formula	symmetry	experiment	method	remark	result
alane	R3̄c	formation enthalpy = -12 kJ/mol, or -0.0311 eV/atom (hexagonal, 298.15 K)	MACE-MPA-0 (a learned potential that was trained on PBE), at its own relaxed structure and not DFT's	-	formation energy 0.0 eV per atom
niobium pentafluoride	C2/m	a = 9.627, b = 14.456, c = 5.128 Å (293 K, powder XRD, on the paper's own axes)	revPBE	it relaxed far from the starting structure	lattice constant a 11.978 Å; lattice constant b 16.760 Å; lattice constant c 6.901 Å; cell angle β 91.02 degrees
AlVTe₂O₈	P2₁/c	band gap = 2.9 eV (UV-vis diffuse reflectance)	optB86b-vdW	-	calculated least direct gap 2.57 eV
orthorhombic calcium zirconate	-	formation enthalpy = -1776 kJ/mol (powder, 298.15 K, hydrofluoric acid solution calorimetry)	rev-vdW-DF2	-	formation energy -3.5 eV per atom
scandium germanide (Sc₅Ge₃)	P6₃/mcm	a = 7.94, c = 5.88 Å (hexagonal)	r²SCAN0	-	lattice constant a 7.916 Å; lattice constant c 5.889 Å
beryllium aluminum silicate	P6/mcc	static permittivity = 6.31 (beryl, at about 100 Hz, electrostatic force method)	RPBE	-	static dielectric constant 6
pyrope (Mg₃Al₂Si₃O₁₂)	-	a = 11.459 Å (pyrope, synthetic end member)	optB86b-vdW	-	lattice constant a 11.506 Å
LaCuOS	P4/nmm	volume = 17.00 Å³/atom (diffraction)	HSE06	-	volume 17 Å³ per atom